First-principles data

HSE06 hybrid DFT predicts that Ca₆Tl₂O [Fm3̄m] has an electronic density of states near the Fermi level (within about 0.2 eV) of 0.883 states/eV per atom, a C11 of 9.03 GPa, a C12 of 47.34 GPa and a C44 of 35.13 GPa.
PET-OMAD-S (machine-learned potential) predicts that Nb₃Mo₃GaGe [R3] has a compression modulus of 188 GPa.
HSE06 hybrid DFT predicts that Na₂MnSnS₄ [I4̄] has a calculated band gap Eg of 2.77 eV. Experiment gives NaSn0.5Mn0.5S2 (alloy, trigonal, R-3m) a band gap of 0.7 eV.
rev-vdW-DF2 predicts that Se3Te2 [Cc] has a me* of 0.35 m₀.
rVV10 gives C₁₆H₆F₄N₂O₂ [P2₁/c] (pressurized to 6 GPa) (remark: doubtful) a hole effective mass (harmonic mean over directions) of 2.379 m₀.
WC gives GeSiC [Ima2] (pressurized to 9 GPa) an average volume per atom of 12.8 A^3/atom.
optB88-vdW gives Lu₃CP [Cmcm] (remark: doubtful: it includes the strain energy of another functional's geometry) a formation enthalpy of -0.91 eV atom⁻¹.
HSE03 predicts that Ca₆In₂O [Fm3̄m] ((110) in-plane biaxial strain of +1%) has a calculated band gap Eg of 0.00 eV.
PET-OMat-S (machine-learned potential) predicts that pyrite-type iridium oxide ((001) in-plane biaxial strain of +3%) has an average volume per atom of 10.3 A^3/atom. In experiments on unstrained IrO2 (P42/mnm), the volume is 10.68 Å³/atom (diffraction).
DFT (PBEsol) gives Sc₂BiSbO₈ [Cmmm] a hole effective mass (harmonic mean over directions) of 1.641 m₀, an arithmetic mean of the Voigt and Reuss shear moduli of 81.91 GPa, a Hill Young's modulus EH of 212.1 GPa, a Poisson's ratio νH in the Hill approximation of 0.295 and a polycrystalline longitudinal elastic wave velocity vl of 6.777 km s⁻¹.
HSE06 hybrid DFT predicts that Pd₄Zn₃Al [I4/mmm] has a calculated band gap Eg of 0.00 eV.
DFT (PBEsol) gives AgHfBi2Te4 [P2/m] (at 2 GPa) (remark: doubtful) a cell parameter along the c axis of 7.335 Å.
HSE06+D3(BJ) gives C₇H₄Cl₂Se [P2₁/m] a calculated band gap Eg of 1.86 eV.
DFT (PBEsol) gives BaGd2Se3 [C2/m] (+0.8% biaxial strain in the (100) plane) an a-axis lattice constant of 7.214 Å, a lattice parameter b of 4.218 Å, a cell parameter along the c axis of 10.68 Å, a D_calc of 7.036 g cm⁻³, a ⟨dNN⟩ of 2.956 Å and a minimum distance from Ba to its nearest neighbors of 3.201 Å.
HISS predicts that ZrIrCo₄ [F4̄3m] (+1.5% [001] uniaxial strain, lateral dimensions fixed) has a magnetic moment per atom of 1.50 μ_B/atom.
r2SCAN meta-GGA gives Ti4N5 [C2/m] (on the lattice of Zr4N5) a ⟨dNN⟩ of 1.974 Å and a Ti-site bond length averaged over the 6 nearest neighbours of 2.229 Å.
DFT (PBEsol) predicts that Na₂CoNiO₄ [C2/m] ([100]–[010] shear strain: +3.6%) has a ⟨dNN⟩ of 2.000 Å, a minimum distance from Co to its nearest neighbors of 1.910 Å and a maximum first-shell bond length around cobalt of 1.917 Å.
HSE06 hybrid DFT predicts that KTlIn₂Cl₄ [P2/m] (remark: doubtful) has a hole effective mass (harmonic mean over directions) of 0.361 m₀.
optB88-vdW gives AuSn₂Sb₃ [Cm] (Cm site ordering) (remark: doubtful: it includes the strain energy of another functional's geometry) a relative energy vs. Cc ordering of 10.35 meV/atom.
MS-B86bl predicts that ordered Ta₀.₅Nb₀.₅N [P3̄m1] ((112̄0) in-plane biaxial strain of +0.75%) (remark: doubtful) has a mean Fermi speed of 4.535 10⁵ m/s.
DD-r2SCANH predicts that SnS₂ (tin disulfide) [Fd3̄m] has a calculated minimum direct band gap of 2.430 eV. Experimentally, SnS2 (CdI2 type (C6), P-3m1) has a smallest direct gap of 2.88 eV (direct transition, optical absorption).
HSE06 hybrid DFT predicts that Pb₃MgHg₂Te₆ [Cmmm] (pressurized to 2 GPa) has an electronic density of states near the Fermi level (within about 0.4 eV) of 0.241 states/eV per atom.
SG4 gives HfTa3Mo4 [P4/mmm] an electronic density of states near the Fermi level (within about 0.2 eV) of 0.927 states/eV per atom.
r2SCAN meta-GGA predicts that SmScSi [I4/mmm] (remark: doubtful: it includes the strain energy of another functional's geometry) has a formation enthalpy of -0.64 eV atom⁻¹.
PET-OMat-S (machine-learned potential) gives V₃Cr₅ [Im3̄m] an arithmetic mean of the Voigt and Reuss shear moduli of 61.70 GPa, a Hill Young's modulus EH of 168.8 GPa, a C11 of 372.9 GPa, a C12 of 133.3 GPa, a C44 of 38.24 GPa and a Poisson's ratio νH in the Hill approximation of 0.368.
HSE06 hybrid DFT predicts that WIr₂Co [Amm2] has a magnetic moment per atom of 0.41 μ_B/atom.
rVV10 predicts that C₅H₅N₃O [P1̄] (pressurized to 6 GPa) has a calculated band gap Eg of 1.72 eV.
r2SCAN meta-GGA predicts that PbMg₂ZnSe₄ [Pm] has a me* of 0.53 m₀.
r2SCAN meta-GGA gives Pb2SeS3 [Pma2] an average volume per atom of 24.7 A^3/atom.
SevenNet-l3i5 (machine-learned potential) gives Ba₃Sr₃Pb₂SbGe₃ [C2] ((010) in-plane biaxial strain of -2%) a strain energy of 4.424 meV/atom and a ⟨σ∥⟩ (tension positive) of -1.036 GPa.
PET-MAD-S 1.6 (machine-learned potential) gives ordered Sn₀.₀₆₂₅Ge₀.₈₇₅Si₀.₀₆₂₅ [R3m] an arithmetic mean of the Voigt and Reuss shear moduli of 35.22 GPa, a Hill Young's modulus EH of 88.41 GPa, a C11 of 110.9 GPa, a C12 of 37.69 GPa, a C13 of 30.80 GPa and a C33 of 121.4 GPa.
PET-OMat-S (machine-learned potential) predicts that Mo4Al2CN [P-31m] has a formation enthalpy of -0.22 eV atom⁻¹.